Computed values

Formula, Symmetry, Case, Theory, Remark, Average volume per atom [Å³ per atom], experimental value
AgSn, R-3m, -, LDA, -, 20.6, -
Ga2SbAs, Ima2, -, MACE-MPA-0 (machine-learned potential), -, 28.7, -
rhombohedral ordered Cd0.875Zn0.125Se0.125Te0.875, "R3m, No. 160", -2% biaxial strain in the (0001) plane, Stillinger-Weber (force field), -, 31.6, -
C22H18O2, P-1, at 1 GPa, r2SCAN+D3(BJ), -, 8.4, "C22H18O2 (P-1) at ambient pressure: volume 9.35 Å³/atom (100 K, diffraction)"
Zn6STe5, P3m1, +1.5% biaxial strain in the (10-10) plane, PET-OMat-S (machine-learned potential), -, 28.5, -
Zr2SC MAX phase, -, -, r²SCAN, -, 15.5, volume 15.12 Å³/atom (diffraction)
C20H17N3O3, P1, at 1.5 GPa, HSE06+D3(BJ), doubtful: the cell isn't fully relaxed, 8.8, "C20H17N3O3 (P1) at ambient pressure: volume 10.45 Å³/atom (293 K, diffraction)"
triclinic C3F6, "P-1, No. 2", at 4 GPa, HSE06+D3(BJ), -, 10.6, -
hexagonal molybdenum niobium carbide (MoNbC2), "P-6m2, No. 187", at 5 GPa, r²SCAN, -, 10.5, -
hexagonal Mg3PN3, "P63/mmc, No. 194", at 4.5 GPa, PBEsol, -, 12.5, -
monoclinic Ca4Mg2As2BiSb, "Cm, No. 8", -, LAK, -, 28.9, -
rhombohedral nickel silver manganese oxide (NiAg2Mn2O6), "R3, No. 146", at 4 GPa, HSE06, -, 11.2, -
triclinic Zr3CrSi4C8, "P1, No. 1", -, SevenNet-l3i5 (machine-learned potential), -, 12.5, -
hexagonal Pd2Si (palladium silicide), "P-62m, No. 189", -, r2SCAN+rVV10, -, 14.0, volume 13.94 Å³/atom (diffraction)
tetragonal NbS2 (niobium disulphide), "P42/mnm, No. 136", -, PET-OMAD-S (machine-learned potential), -, 19.6, -
trigonal lanthanum lithium cadmium arsenide (LaLiCdAs2), "P3m1, No. 156", -1.5% biaxial strain in the (0001) plane, PET-OMAD-S (machine-learned potential), -, 22.9, -
trigonal ordered ZnPbS0.5Se1.5, "P3m1, No. 156", -, MACE-MPA-0 (machine-learned potential), -, 29.9, -
W2RuCo5, Amm2, -1.5% uniaxial strain along [010], r²SCAN, -, 11.7, -
trigonal SrRuTeO6, "P-31c, No. 163", -, PBEsol, -, 14.1, -
Sc2In2Al3As7, Cm, -, r²SCAN, -, 20.4, -
tetragonal Ca-Pd-Ag compound Ca5PdAg4, "P4/mmm, No. 123", -, PBEsol, -, 23.5, -
orthorhombic ordered Al0.625Ga0.375N, "C222, No. 21", -1.5% uniaxial strain along [100], PBEsol, -, 8.6, -
tetragonal tungsten palladium nickel germanide (WPdNi2Ge2), "P4mm, No. 99", -, PBEsol, -, 13.4, -
tetragonal ordered Cd0.25Mg0.75Se, "I-42m, No. 121", -, PBEsol, -, 26.6, -
tetragonal tungsten cobalt silicide (WCo3Si5), "I-4m2, No. 119", -, AM05, -, 13.1, -
orthorhombic InGe2Te3, "Immm, No. 71", -1.5% biaxial strain in the (001) plane, PBEsol, -, 26.5, -
orthorhombic ordered Sc2Te0.75Se0.25, "Amm2, No. 38", -, r²SCAN, -, 21.9, -
Ta9Ir, C2/m, -1% uniaxial strain along [010], PBEsol, -, 17.1, -
triclinic C9H7As3, "P-1, No. 2", at 4 GPa, rVV10, -, 10.9, -
orthorhombic Y-Ag-Ga compound YAg4Ga, "Cmmm, No. 65", -, PET-OMat-S (machine-learned potential), -, 20.2, -
Ba5SrLa2In8, I4/mmm, +1% biaxial strain in the (100) plane, HSE06, -, 36.8, -
Mn5Ga2Ge, I-4m2, -, r²SCAN, not the ground state, 14.0, -